According to DFT-r2SCAN, ScMnPd2 [Fm-3m] has a formation energy from the elements of -0.71 eV atom⁻¹.
According to DFT-r2SCAN, tetragonal Y2Ni3Ga4Al [P-4m2] has an unscreened plasma energy of the conduction electrons of 4.71 eV, a smallest eigenvalue of the unscreened plasma frequency tensor of 2.76 eV, a first (lowest) plasmon energy of 14.46 eV, a Q_LSP (−ε′/ε″) at 633 nm of 0.44, a solar absorptance of an opaque sample of 39 % and a T_vis of a 10 nm film of 35 %.
At the DFT-r2SCAN level, orthorhombic Zr3CoSi2 [Pnma] shows a formation energy from the elements of -0.77 eV atom⁻¹.
At the r2SCAN+rVV10 level, C8H10N2OS [P-1] shows a volume per atom of 9.5 Å³/atom. Experiment gives it a volume of 9.93 Å³/atom (100 K, diffraction).